1. Ga₃B₂NP₄(112̄0) (R3m), t_film = 6.9 Å: HISS+SOC calculated smallest direct gap 2.159 eV
2. Pb₄CdS₅(001) (I4/m), t_film = 11.7 Å: LDA calculated smallest direct gap 1.454 eV
3. CaAg₂GeS₄ (I222): vdW-DF-C09 calculated smallest direct gap 0.770 eV
4. ordered In₀.₅Ga₀.₅Te (P3m1), 2D slab, number of layers: 2: HSEsol calculated smallest direct gap 1.544 eV
5. GaBiO₄(010) (Cmmm), t_film = 10.1 Å: r2SCAN calculated smallest direct gap 0.525 eV
6. As₂O₃ (C2), 2D slab, number of layers: 3: HSE12s calculated smallest direct gap 5.364 eV; vs measured: bulk As2O3 (monoclinic, P21/c): band gap = 4.0 eV
7. CsTlF₂(001) (C2/m), t_film = 16.2 Å: vdW-DF3-opt1 calculated smallest direct gap 3.752 eV
8. HgZn₂S₃(010) (Cmc2₁), t_film = 10.2 Å: HSE06 calculated smallest direct gap 2.036 eV
9. Cd4HgSe5 (R3m), (11-20) surface, 4.3 Å film: HSE06 calculated smallest direct gap 2.540 eV
10. Ba₂Sr₂P₂O(100) (I4/mmm), t_film = 4.8 Å: HSE06 calculated smallest direct gap 1.235 eV
11. KNa₂Sb(110) (Fm3̄m), t_film = 10.9 Å: HISS calculated smallest direct gap 1.194 eV; vs measured: KNa2Sb (cubic, AlCu2Mn type, Fm-3m): band gap = 1.0 eV (p-type)
12. PbSn₅Te₆(010) (C2/m), t_film = 13.4 Å: HSEsol calculated smallest direct gap 0.816 eV
13. HfSnSe4 (P21/m), sheet, 2 layers: HSEsol calculated smallest direct gap 1.703 eV
14. ordered WSe₀.₅Te₁.₅ (Pmc2₁), 2D slab, number of layers: 3: HSE12s calculated smallest direct gap 0.931 eV
15. Ag₂CdGeS₄(100) (I4̄2m), t_film = 13.9 Å: HSE12 calculated smallest direct gap 2.139 eV; vs measured: bulk Ag2CdGeS4 (Pna21): band gap = 2.32 eV (UV/vis/NIR diffuse reflectance)
16. RbLi₂InCl₆(112̄0) (R3̄), t_film = 12.7 Å: HSEsol+SOC calculated smallest direct gap 4.714 eV
17. Ag2SiAs2 (I-42d), (110) surface, 9.6 Å film: sX-LDA calculated smallest direct gap 1.410 eV
18. AlBAs₂(112̄0) (R3m), t_film = 3.7 Å: TASK calculated smallest direct gap 1.824 eV
19. Bi₃TeSe₃(010) (P2₁/m), t_film = 8.1 Å: HISS calculated smallest direct gap 1.224 eV
20. InGaTe₃(001) (P2₁/c), t_film = 11.0 Å: HSE06 calculated smallest direct gap 1.542 eV
21. SrCu2Se2 (P-3m1), (11-20) surface, 6.2 Å film: HSE06 calculated smallest direct gap 1.882 eV
22. CsAuF₆(112̄0) (R3̄m), t_film = 12.1 Å: r²SCAN+rVV10 calculated smallest direct gap 2.830 eV
23. PbClBr(110) (Pnma), t_film = 7.8 Å: HSEsol calculated smallest direct gap 4.201 eV
24. MgCd₂S₃ (Immm): rev-vdW-DF2 calculated smallest direct gap 0.650 eV